Simulation summary

GaAl4PAs4 (R3m, #160), +2% biaxial strain parallel to (0001) | HSEsol | computed Eg (direct): 1.706 eV
SrAgNiAs2 (I-4m2), +1% biaxial strain in the (001) plane | PBE | DOS within ~0.2 eV of EF: 0.358 states/eV per atom
TiCoNiAg (P4mm, #99) | r2SCAN | DOS within ~0.2 eV of EF: 0.418 states/eV per atom | average band velocity magnitude at EF: 3.615 10⁵ m/s | near-EF spin polarization: 18.08 % | maximum spin magnetic moment on a single atom: 1.265 Bohr magnetons
NiPt3Si4 (Pm, #6) | vdW-DF-C09 (remark: doubtful: it includes the strain energy of another functional's geometry) | E_form: -0.61 eV/atom
TaSiC2 (P3m1, #156) | PBEsol | DOS within ~0.2 eV of EF: 0.216 states/eV per atom | VRH shear modulus G: 87.00 GPa | polycrystalline Young's modulus (Hill): 229.8 GPa | elastic stiffness coefficient c11: 380.2 GPa | elastic stiffness coefficient c12: 116.8 GPa | elastic stiffness coefficient c13: 130.1 GPa
GeSiO4 (R-3m, #166) | WC (remark: doubtful: it includes the strain energy of another functional's geometry) | E_form: -2.10 eV/atom
GeSb2Se2Te2 (R3m), +1.6% biaxial strain in the (0001) plane, other dimensions held | LDA (remark: doubtful: the gap is so narrow that the bands may be crossed or inverted) | computed Eg (direct): 0.129 eV
L12 ScAl3 (Pm-3m) | PBE | DOS within ~0.2 eV of EF: 0.328 states/eV per atom | average band velocity magnitude at EF: 7.307 10⁵ m/s | VRH shear modulus G: 68.28 GPa | polycrystalline Young's modulus (Hill): 162.3 GPa | elastic stiffness coefficient c11: 175.4 GPa | elastic stiffness coefficient c12: 42.56 GPa [experiment: shear modulus 68 GPa, Young's modulus 166 GPa (L1_2, 298 K)]